{"formula": "CrC", "sg": "I4_1/amd, #141", "xc": "PBEsol", "remark": "doubtful: the cell's symmetry or starting geometry may have kept it from a lower structure", "total magnetic moment per atom [Bohr magnetons per atom]": 0.27}
{"formula": "LiSc4Ir2", "sg": "R-3m, #166", "xc": "optB86b-vdW", "mean density of states in a window of roughly ±0.2 eV centred on EF [states/eV per atom]": 0.901}
{"formula": "BN", "sg": "F-43m, #216", "case": "+1% biaxial strain parallel to (111)", "xc": "PBE0", "computed lowest direct bandgap [eV]": 11.06, "measured": "BN (hexagonal (h-BN), P63/mmc): smallest direct gap = 6.45 eV (film, doped, 300 K, photocurrent excitation spectroscopy)"}
{"formula": "Ag7Ga2", "sg": "P-3m1, #164", "xc": "PET-OMat-S (machine-learned potential)", "remark": "without LO-TO splitting", "highest optical phonon frequency at Γ [cm-1]": 162}
{"formula": "CdGeMg2O4", "sg": "Pmm2, #25", "xc": "r2SCAN+rVV10", "cell volume per atom [A^3/atom]": 13.3}
{"formula": "A15 Nb3Pt", "sg": "Pm-3n, #223", "case": "-2% biaxial strain parallel to (110)", "xc": "PET-OMat-S (machine-learned potential)", "cell volume per atom [A^3/atom]": 17.2, "measured": "unstrained Nb3Pt (Pm-3n): volume = 17.13 Å³/atom (diffraction)"}
{"formula": "LaRuSi2", "sg": "Cmcm, #63", "xc": "vdW-DF2", "computed band gap [eV]": 0.00}
{"formula": "AgCrTeF2", "sg": "P4/mmm", "case": "spins parallel", "xc": "SCAN+rVV10", "total magnetic moment per atom [Bohr magnetons per atom]": 0.66}
{"formula": "Sr2Pt3ZnGe4", "sg": "P-4m2, #115", "xc": "optB88-vdW", "computed band gap [eV]": 0.00}
{"formula": "Mn4NiIn5", "sg": "P4/mmm, #123", "xc": "r2SCAN", "total magnetic moment per atom [Bohr magnetons per atom]": 1.50}
{"formula": "MnCoZn2", "sg": "P4/mmm", "xc": "rMS-RPBEl", "cell volume per atom [A^3/atom]": 12.8}
{"formula": "CeLi2In", "sg": "P4/mmm, #123", "case": "[001], [100] shear strain component = +1.5%", "xc": "PBEsol", "computed band gap [eV]": 0.00}
{"formula": "C10H6S2", "sg": "P-1, #2", "xc": "rVV10", "orientationally averaged effective hole mass (harmonic average) [m0]": 2.607}
{"formula": "TlSbF6", "sg": "R-3m, #166", "case": "R-3m starting geometry", "xc": "AM05", "cell volume per atom [A^3/atom]": 18.3}
{"formula": "PF3", "sg": "Ama2, #40", "case": "+0.75% biaxial strain parallel to (100)", "xc": "rev-vdW-DF2", "remark": "doubtful", "orientationally averaged effective hole mass (harmonic average) [m0]": 6.731}
{"formula": "MnFe2Al3", "sg": "P4/mmm", "xc": "SevenNet-l3i5 (machine-learned potential)", "ΔHf [eV atom⁻¹]": -0.38}
{"formula": "ZrTi3O8", "sg": "Pm, #6", "xc": "WC", "electron effective mass m* [m0]": 3.84}
{"formula": "Ta3Hf2W3", "sg": "Immm, #71", "xc": "HSE06", "mean density of states in a window of roughly ±0.2 eV centred on EF [states/eV per atom]": 0.681}
{"formula": "Pb4CdTe5", "sg": "C2/m, #12", "xc": "LDA", "remark": "doubtful: the gap is so narrow that the bands may be inverted", "orientationally averaged effective hole mass (harmonic average) [m0]": 0.155}
{"formula": "MnGeO4", "sg": "C2/m, #12", "xc": "r2SCAN", "remark": "doubtful: it includes the strain energy of another functional's geometry", "ΔHf [eV atom⁻¹]": -1.78}
{"formula": "Mn6FeCo5", "sg": "Immm, #71", "xc": "MACE-MPA-0 (machine-learned potential)", "frequency of the lowest Γ-point optical mode (negative values denote imaginary frequencies) [cm-1]": 114.2}
{"formula": "Ti12FeCo3", "sg": "C2/m, #12", "xc": "vdW-DF", "mean density of states in a window of roughly ±0.4 eV centred on EF [states/eV per atom]": 1.241}
{"formula": "Fe2CuCo2NiGa2", "sg": "P-4m2, #115", "xc": "AM05+SOC", "mean density of states in a window of roughly ±0.2 eV centred on EF [states/eV per atom]": 0.737, "largest local spin magnetic moment μ_spin [μ_B]": 2.506, "magnitude of the largest atomic orbital magnetic moment [μ_B]": 0.056}
{"formula": "PdNi", "sg": "Cmcm", "case": "spins alternating (100) planes", "xc": "r2SCAN", "calculated density [g/cm^3]": 10.53, "mean distance to the closest neighbouring atom [Å]": 2.476}
{"formula": "CoAg2Al2", "sg": "R3m", "case": "spins alternating (0001) planes", "xc": "r2SCAN", "mean density of states in a window of roughly ±0.4 eV centred on EF [states/eV per atom]": 0.364, "largest local spin magnetic moment μ_spin [μ_B]": 1.618}
{"formula": "Ni4InSn2Sb", "sg": "Pmm2, #25", "xc": "r2SCAN", "compression modulus [GPa]": 120}
{"formula": "La2Ir4GeSi3", "sg": "P-4m2, #115", "xc": "r2SCAN", "computed band gap [eV]": 0.00}
{"formula": "As3S3O2", "sg": "I4/mmm, #139", "xc": "r2SCAN+D3(BJ)", "ΔHf [eV atom⁻¹]": -0.37}
{"formula": "In2Al5As4Sb3", "sg": "R3m, #160", "xc": "PET-OMat-S (machine-learned potential)", "elastic stiffness c44 [GPa]": 25.91, "Poisson's ratio (Voigt–Reuss–Hill average)": 0.270, "empirically predicted hardness HV [GPa]": 4.264, "longitudinal sound velocity vl (polycrystalline) [km s⁻¹]": 4.525, "transverse wave speed cT in a polycrystalline solid [km s⁻¹]": 2.541, "elastic-constant Debye temperature TD [K]": 277.5}
{"formula": "Mg3Cd3S4Se2", "sg": "P3m1, #156", "case": "(0001) biaxial strain, ε∥ = +3%, ε⊥ = 0", "xc": "M08-HX", "computed lowest direct bandgap [eV]": 4.423}
{"formula": "BiSeBr", "sg": "P3m1, #156", "xc": "r2SCAN+D3(BJ)", "cell volume per atom [A^3/atom]": 31.7}
{"formula": "BaSrNi2Sn2", "sg": "Cm, #8", "case": "-0.75% biaxial strain parallel to (001)", "xc": "r2SCAN", "computed band gap [eV]": 0.00}